Calculated properties

Formula; Space group; Method; Remark; Result; lab value
Sr5ZrTi4O15; P4/mmm; r2SCAN; -; "electrons per atom (filled shells, Zr 4d) 1.8; band centre from the valence band top (filled shells, Zr 4d) -3.36 eV; electrons per atom (filled shells, Ti 3d) 2.0; band centre from the valence band top (filled shells, Ti 3d) -3.30 eV; electrons per atom (filled shells, O 2p) 5.1; band centre from the valence band top (filled shells, O 2p) -2.21 eV"; -
In5Ti3; Pmmm, #47; r2SCAN; metallic, and in good metals electrons carry most of the heat; "bulk over shear modulus 1.70; longitudinal sound speed 4.52 km/s; transverse sound speed 2.60 km/s; mean sound speed 2.88 km/s; Debye temperature 316 K; minimum lattice thermal conductivity 0.73 W/(m K)"; -
C9H9NO3; P-1; r2SCAN+rVV10; -; "electron density of states mass 6.3 m_e; effective density of conduction states at 300 K 3.9e+20 per cm³; distance to the next conduction band 0.02 eV; hole mass 5.1 m_e; hole density of states mass 6.7 m_e; effective density of valence states at 300 K 4.3e+20 per cm³"; -
Ni5GeP; P4/mmm; r2SCAN; -; "reflectance (450 nm) 53 %; reflectance (550 nm) 58 %; reflectance (633 nm) 60 %; reflectance (650 nm) 61 %"; -
Ce2LiI6; P-1, #2; HSE06; -; theoretical band gap 0.79 eV; -
InZnNbMg; Pmmm, #47; r2SCAN; -; "field gradient Vzz (Mg) 2.05 ×10²¹ V/m²; field gradient's asymmetry (Mg) 0.19; quadrupole coupling size (Mg) 9.89 MHz; highest NQR line (Mg) 2.95 MHz; field gradient Vzz (Nb) -2.27 ×10²¹ V/m²; field gradient's asymmetry (Nb) 0.84"; -
Ga4Pt7Y3; C2/m, #12; r2SCAN; -; "interband ε2 (3 eV) 15; interband ε2 (5 eV) 6.5"; -
AlNi3CaB; P6/mmm, #191; r2SCAN; -; "daylight through a 10 nm film 33 %; width of hyperbolic range 0.00 eV; mean interband ε2 from 800 to 2500 nm 38"; -
V2CaO6; C2/m, #12; r2SCAN; -; "shear modulus 29.3 GPa; Young's modulus 68.3 GPa; Poisson ratio 0.16; density 3.10 g/cm³; hydrostatic bulk modulus 19.5 GPa; universal anisotropy index 6.2"; bulk modulus = 49.1 GPa (powder, high-pressure synchrotron X-ray diffraction)
BaCu4P2; R-3m; r2SCAN; -; "nearest neighbours (Cu–P) 2.33 Å; nearest neighbours (Ba–P) 3.26 Å"; -
Hg2ZnBr6; C2/c; r2SCAN+rVV10; -; "nearest neighbours (Zn–Br) 2.38 Å; nearest neighbours (Hg–Br) 2.53 Å"; -
Hf3Co8Zn; R3m; r2SCAN; -; site moments (Zn) -0.03 μB; -
Fe4VTa; F-43m, #216; r2SCAN; -; "nearest neighbours (Fe–Fe) 2.39 Å; nearest neighbours (Ta–Fe) 2.80 Å; nearest neighbours (V–Fe) 2.80 Å"; -
V3O5; P2/c, #13; r2SCAN+U shifted to the HSE06 gap; -; "refractive index at 589 nm (at 7° from c) 3.18; refractive index at 589 nm (along b) 3.46; refractive index at 589 nm (nearly perpendicular to the bc plane) 3.81"; -
Pt4La2GeSb3; P-4m2, #115; r2SCAN; -; "states at the Fermi level per eV per atom of its element (La 5d) 0.49; states at the Fermi level per eV per atom of its element (La 4f) 0.12; states at the Fermi level per eV per atom of its element (Pt 5d) 0.28; states at the Fermi level per eV per atom of its element (Ge 4s) 0.11; states at the Fermi level per eV per atom of its element (Ge 4p) 0.34; states at the Fermi level per eV per atom of its element (Sb 5s) 0.053"; -
CuZr4P; P4/mcc, #124; r2SCAN; -; states at the Fermi level 0.81 per eV per atom; -